DFT-HSE06 predicts that AuIn₃ (space group Pmm2, no. 25) has a theoretical band gap of 0.00 eV.
DFT-r2SCAN gives ZrAuAl (space group F-43m) a mean electron effective mass of 0.40 electron masses.
rev-vdW-DF2 gives Mg₃HfTi₂Ir₃Ga₃ (space group Imm2, no. 44) a theoretical band gap of 0.99 eV.
DFT-r2SCAN predicts that Ga₂BP₃ (space group P3m1, no. 156) (-1.5% biaxial strain in the (0001) plane) (remark: without LO-TO splitting) has a highest zone-center phonon frequency of 728 cm⁻¹.
r2SCAN+rVV10 gives CaPb2Br6 (space group R-3m) a lowest optical phonon at the zone centre (negative if imaginary) of 14.90 cm⁻¹.
PET-OMAD-S (machine-learned potential) predicts that Cd3Zn3S5Se (space group P3m1) has a formation energy of -0.68 eV per atom.
mBEEF predicts that CaMg₅Bi₄ (space group P3̄m1, no. 164) (remark: doubtful: the gap is so narrow that the bands may be inverted) has a hole mass (harmonic mean over directions) of 0.057 m_e.
DFT-HSE06 predicts that ε-Cu₃Sn (space group Pmmn, no. 59) (-3.6% biaxial strain in the (010) plane) has a density of states within about 0.2 eV of the Fermi level of 0.198 states/eV per atom and a mean in-plane stress, positive in tension of -3.980 GPa.
MS-B86bl predicts that Hf₂ZrIr₆Pt₃ (space group C2/m, no. 12) has a volume of 15.3 Å³ per atom.
SCAN gives TiMnRhSn (space group F4̄3m, no. 216) a formation energy of -0.53 eV per atom.
DFT-HSE06 gives VTl2F4 (space group I4/mmm) (+2.4% biaxial strain in the (001) plane) a largest spin moment on one atom of 2.422 μB, an energy relative to the unstrained cell of 5.719 meV/atom and a mean in-plane stress, positive in tension of 2.038 GPa.
PBEsol0 gives KMgPCl₆ (space group P312, no. 149) (+2.4% biaxial strain in the (10-10) plane) a theoretical band gap of 4.80 eV.
MVS gives CaCdZnO₃ (space group P2₁/m, no. 11) (remark: doubtful) a hole mass (harmonic mean over directions) of 0.929 m_e.
optB86b-vdW gives Sn₂PtSSe₅ (space group P3m1, no. 156) (at 2 GPa) a theoretical band gap of 0.00 eV.
DFT-r2SCAN predicts that YCoIn5 (space group P4/mmm) has a resistivity from phonons at 300 K (in the basal plane) of 11.39 μΩ cm, a resistivity from phonons at 300 K (along c) of 21.52 μΩ cm, an electron-phonon coupling constant λ of 0.213 and an electrons' mean free path at 300 K of 14.77 nm.
SevenNet-l3i5 (machine-learned potential) predicts that Nb₆NiAu (space group Pm3̄, no. 200) has a lowest optical phonon at the zone centre (negative if imaginary) of 78.31 cm⁻¹.
DFT-PBEsol predicts that xenotime-type scandium arsenate has a theoretical band gap of 3.59 eV.
Measurements on NO2 (solid, Im-3) find a density of 1.979 g/cm³ (78 K). r2SCAN+D3(BJ) gives monoclinic nitrogen dioxide a lattice constant c of 6.355 Å, a density of 2.006 g/cm³ and a β of the conventional cell of 119.2 °.
In experiments on CuInS2 (I-42d), the band gap is 1.5 eV (chalcopyrite). HISS gives chalcopyrite CuInS2 (space group I-42d) a theoretical band gap of 1.69 eV.
Measurements on LiMnO2 (Pmmn) find a volume of 9.23 Å³/atom (diffraction). PET-OMat-S (machine-learned potential) predicts that LiMnO2 (space group P2/c) has a volume of 9.7 Å³ per atom.
DFT-r2SCAN gives ordered Ba₂Si₀.₅Ge₀.₅O₄ (space group Pmn2₁, no. 31) (at 16 GPa) a theoretical band gap of 5.68 eV.
DFT-PBEsol predicts that Cd₂Sc₃InO₈ (space group R3̄m, no. 166) has a theoretical smallest direct gap of 2.473 eV.
DFT (LDA) predicts that ScZrRuCu (space group Imm2, no. 44) has a density of states within about 0.4 eV of the Fermi level of 0.699 states/eV per atom.
BEEF-vdW predicts that ordered CsSr₀.₅Ca₀.₅Br₃ (space group Fm3̄m, no. 225) has a mean electron effective mass of 0.37 electron masses.